DFT results

Q: What does PET-MAD, in a cluster expansion on structures that the potential relaxed and DFT didn't give for SbAsTeSe2 in R3m (pair: As Sb) (remark: not scaled to DFT)?
A: The energy of ordering from an MLFF-trained cluster expansion scaled to density functional theory is 9 meV per atom.

Q: What does r²SCAN give for Co3Ge2Si in P1?
A: The rigidity modulus is 99 GPa and the Young's modulus is 254 GPa.

Task: estimate the HSE06 result for wurtzite-derived Zn2SbN3.
Answer: HSE06 lattice thermal conductivity in the a direction at 300 K from the phonon BTE 29.65 W/(m K), κL along b at 300 K (BTE, HSE06) 34.40 W/(m K), κL,c (300 K, BTE, HSE06) 41.54 W/(m K), cutoff MFP giving half of the total lattice thermal conductivity at 300 K by the BTE with the HSE06 hybrid functional 227.5 nm, direction-averaged LTC in the isotopically pure limit at 300 K (phonon BTE at the HSE06 level) 37.21 W/(m K) and proportion of heat-carrying phonon scattering due to 4-phonon interactions at 300 K (Peierls-Boltzmann equation, HSE06 hybrid functional) 5.7 %

Q: What does Boltzmann equation in r2SCAN give for Mg3ZnO4 in Pmn21?
A: The relative coherence contribution to the lattice thermal conductivity at 300 K (BTE, r2SCAN) is 1.27 %, the κL anisotropy (max/min) at 300 K from the r²SCAN phonon BTE is 1.33, the lattice thermal conductivity along the least conductive direction at 300 K (BTE, r2SCAN) is 27.03 W/(m K), the mean ratio of phonon line width to phonon frequency at 300 K (DFT-BTE, r2SCAN) is 0.63 % and the κl,avg (300 K, phonon BTE, r2SCAN) is 30.63 W/(m K).

Task: estimate the r²SCAN result for PaCF in C2/m.
Answer: V/N 14.2 Å³ per atom

Q: What does r²SCAN give for PrNdCo4 in Pmmm?
A: The crystal density is 7.56 g/cm³, the energy above the lowest-energy combination of other phases is 17 meV per atom and the density of states at the Fermi level is 0.25 per eV per atom.

Task: estimate the r2SCAN, without spin-orbit coupling, over all directions result for K3Se2S in P-62m.
Answer: average electron effective mass 0.40 m0

Q: What does r²SCAN give for Cu3PS4 in Pmn21?
A: The V/N is 17.1 Å³ per atom.
In experiments on it, the volume is 17.52 Å³/atom (diffraction).

Q: What does r2SCAN+rVV10 with independent particles and HSE06's gap give for Cu2CdGeSe3S in Cm?
A: The variation of the optical absorption onset with polarisation is 0.06 eV, the high-frequency dielectric constant ε∞ in the independent-particle approximation is 8.87, the theoretical maximum solar cell efficiency for a film 500 nm thick is 30.9 % and the linear absorption coefficient at a wavelength of 589 nm is 10.92 per μm.

Task: estimate the HSE06 result for NaSbTe2 in R-3m.
Answer: theoretical minimum direct band gap 1.45 eV and theoretical energy gap including spin-orbit interaction 0.97 eV
In the lab, NaSbTe2 (alloy, Fm-3m) shows a band gap of 0.47 eV.

Task: estimate the r2SCAN+U result for Li3FeV4O12 in P1.
Answer: rigidity modulus 31 GPa and Young's modulus 80 GPa

Task: estimate the r²SCAN result for CdSn2As2 in R-3m.
Answer: bulk elastic modulus 54 GPa